Calculated properties

Formula & Symmetry & Case & Functional & Remark & Result & measured \\
\hline
trigonal ordered Sn0.125Ge0.625Si0.25 & P3m1, #156 & P3m1 ordering, 20% unlike pairs & PBEsol & - & volume 23.4 Å³ per atom & - \\
TiAl2 & Immm & on the lattice of NiAl2 & PBE & without LO-TO splitting & highest zone-center phonon frequency 408 cm⁻¹ & - \\
orthorhombic K2Ca2Cl5Br & Cmmm, #65 & - & RPBE & - & mean electron effective mass 0.47 electron masses & - \\
cubic V4Ir7Si6 & Im-3m, #229 & - & PBE & - & formation energy -0.53 eV per atom & - \\
cubic FeAl & Pm-3m, #221 & uniaxial strain ε = +1% along [001] & RPBE & - & calculated band gap 0.00 eV & unstrained FeAl (Pm-3m): band gap = 0 eV (metallic, no gap) \\
monoclinic ordered Hf0.75Ti0.25O2 & P2/m, #10 & at a pressure of 3 GPa & GW (G0W0@PBEsol) & - & calculated band gap 4.07 eV & - \\
tetragonal MnFeCo6 & P4/mmm, #123 & biaxially strained by +2.4% in the (100) plane & PBEsol & doubtful & net magnetic moment 1.40 μB per atom & - \\
monoclinic CdZn2Te3 & Cm, #8 & Cm ordering, 50% unlike pairs & PET-OMat-S (machine-learned potential) & - & volume 31.7 Å³ per atom & - \\
L12 MgAg3 & Pm-3m, #221 & - & LDA & - & formation energy -0.19 eV per atom & - \\
rocksalt HfC & - & biaxially strained by -1% in the (001) plane & PBEsol & without LO-TO splitting & highest zone-center phonon frequency 481 cm⁻¹ & - \\
tetragonal YRh2Si2 & I4/mmm, #139 & - & revTPSS & - & volume 16.0 Å³ per atom & - \\
rhombohedral Mn2CoAgSb2 & R3m, #160 & uniaxial strain ε = -1% along [11-20] & vdW-DF-C09 & - & density of states within about 0.2 eV of the Fermi level 0.340 states/eV per atom; spin polarisation near the Fermi level 74.42 %; largest spin moment on one atom 4.045 μB & - \\